Simulation summary

According to r²SCAN+U, Cu2NiO2 (space group C2/c, no. 15) has a max. atomic moment of 1.58 μB, a net magnetization of 0.00 T and an energy of the lowest non-ferromagnetic order relative to the ferromagnetic state of -2 meV per magnetic atom.
According to DFT (r2SCAN), BaHfAg4 (space group Pmma, no. 51) has a net magnetic moment μ of 0.00 μB/atom.
At the r²SCAN+rVV10 level, CaMnHf2Se6 (space group C2/m, no. 12) shows a net magnetic moment μ of 0.00 μB/atom.
According to r²SCAN+rVV10, Ga4O3 (space group P21/c, no. 14) has a net magnetic moment μ of 0.00 μB/atom.
At the PBEsol+DMFT at 600 K with a fixed double counting level, Ti4Mn2O (space group Fd-3m) (double counting: fixed, bands: pbesol, kelvin: 600) shows a percentage of magnetic-ion-derived states at the poorer edge of the DMFT gap E_g, reported as 0 if E_g is zero or set by a wide band of 0.00 %.
According to DFT (r2SCAN), the (111) Mn2FeGe surface (space group I-4m2, no. 119) has a surface energy γ of 1.69 J/m².
According to DFT (r2SCAN), rock-salt LaSb has a calculated energy band gap of 0.00 eV. In the lab, it shows a band gap of 0 eV (NaCl type, a metal, no gap).
At the DFT (r2SCAN) level, Sr4HfTiO8 (space group Pbam, no. 55) shows a formation energy of -3.30 eV atom⁻¹.
At the DFT (r2SCAN) level, HfMnNiZn2Ge4 (space group Amm2, no. 38) shows a mean atomic volume of 17.8 A^3/atom.
At the hybrid DFT (HSE06) level, Bi2O3 (space group R-3m, no. 166) shows a calculated energy band gap of 1.29 eV. In experiments on Bi2O3 (phase not stated), the band gap is 2.8 eV (n-type electrode).
According to r²SCAN+rVV10, La2CuScS5 (space group Cmc21) (no spin) has a calculated E_g (direct) of 0.47 eV.
At the HSEsol level, Cs2NaBiBr6 (space group Fm-3m) shows a calculated E_g (direct) of 4.03 eV, a density of 4.41 g/cm3 and a signed distance to the hull of all other phases (positive above) of 9 meV atom⁻¹.
At the diffusion Monte Carlo on cohesion (with LDA's fixed nodes) level, BaKr2F6 (space group C2/m, no. 12) shows an atomisation energy per atom calculated with diffusion QMC of 2.05 eV atom⁻¹.
At the DFT (r2SCAN) level, Sr3Tc4O12 (space group Im-3m, no. 229) shows a mean atomic volume of 12.5 A^3/atom.
According to r²SCAN+rVV10, SrSn4 (space group R-3m, no. 166) has a mean atomic volume of 33.7 A^3/atom. In experiments on SrSn4 (Cmcm), the volume is 28.32 Å³/atom (293 K, diffraction).
According to DFT (r2SCAN), the (10-13) Ru2B3 surface (space group P63/mmc, no. 194) has a surface energy γ of 2.88 J/m².
According to DFT (r2SCAN), the (021) surface of FeNi2Ge3 (space group Pnma) has an E_vac − E_F of 4.69 eV.
According to G₀W₀@r²SCAN, before the exciton, Mg2AlNbO6 (space group Pna21, no. 33) has a calculated G₀W₀ quasiparticle gap (excitonic effects neglected) of 6.48 eV.
At the HSE06 with spin-orbit coupling level, Cu3NbO4 (space group I-42m) shows a ΔE_g (smallest vertical gap minus band gap, HSE06 with SOC) of 0.06 eV and a spin–orbit lowering of the HSE06 gap E_g of 0.02 eV.
At the DFT (r2SCAN) level, Be4AlHC2O (space group P63mc, no. 186) shows a mean atomic volume of 8.9 A^3/atom.
According to r²SCAN+U, LaNiInRuO6 (space group P-1, no. 2) has a net magnetic moment μ of 0.00 μB/atom.
At the DFT (r2SCAN) level, the (021) Cs2NiAs2 surface (space group Pmma, no. 51) (non-spin-polarized) (remark: perhaps lowered by a distortion) shows a surface energy γ of 0.23 J/m².
According to DFT (r2SCAN), the (111) La3MnN5 surface (space group I4/mcm, no. 140) has a surface energy γ of 1.16 J/m².
According to DFT (r2SCAN), the (101) TiCo2Be surface (space group P4/mmm, no. 123) has an E_vac − E_F of 4.41 eV.
At the DFT (r2SCAN) level, LiSc2Cr3O6(CO3)2 (space group R-3, no. 148) shows a calculated E_g (direct) of 2.83 eV.
According to derived from the RPA on a second structure type (on r²SCAN's orbitals), wurtzite AgBr (type: rock salt) has an absolute value of the energy difference with respect to the NaCl-type structure in the random-phase approximation of 40 meV atom⁻¹.
At the r²SCAN+rVV10 level, the (11-1) Ag2BiIO6 surface (space group P-1, no. 2) shows a surface energy γ of 0.68 J/m².
According to r²SCAN+DMFT at 600 K with a fixed double counting, paramagnetic, Lu2MoFe3 (space group R-3m, no. 166) (double counting: fixed, bands: r2scan, kelvin: 600) has an energy gap from paramagnetic DMFT of 0.0 eV, a largest long-time local moment (z component, paramagnetic DMFT) of 0.55 μB and a largest instantaneous local magnetic moment along one axis from DMFT of 1.85 μB.
At the r²SCAN+rVV10 level, ordered Mg0.5Zn0.5Sb (space group P4/nmm, no. 129) shows a density of 4.29 g/cm3, a signed distance to the hull of all other phases (positive above) of 187 meV atom⁻¹, a cohesive energy of 2.32 eV atom⁻¹ and a DOS at E_F of 0.14 per eV per atom.
At the DFT (r2SCAN) level, the (211) Os2TaAl surface (space group Fm-3m, no. 225) shows an E_vac − E_F of 4.28 eV.
At the DFT (r2SCAN) level, MnAlN2 (space group I-42d) shows a density of 4.18 g/cm3, a signed distance to the hull of all other phases (positive above) of 189 meV atom⁻¹, a cohesive energy of 5.02 eV atom⁻¹ and a DOS at E_F of 0.09 per eV per atom.
At the DFT (r2SCAN) level, Ca2Fe2As3P (space group Pm) shows a bulk modulus of 63 GPa.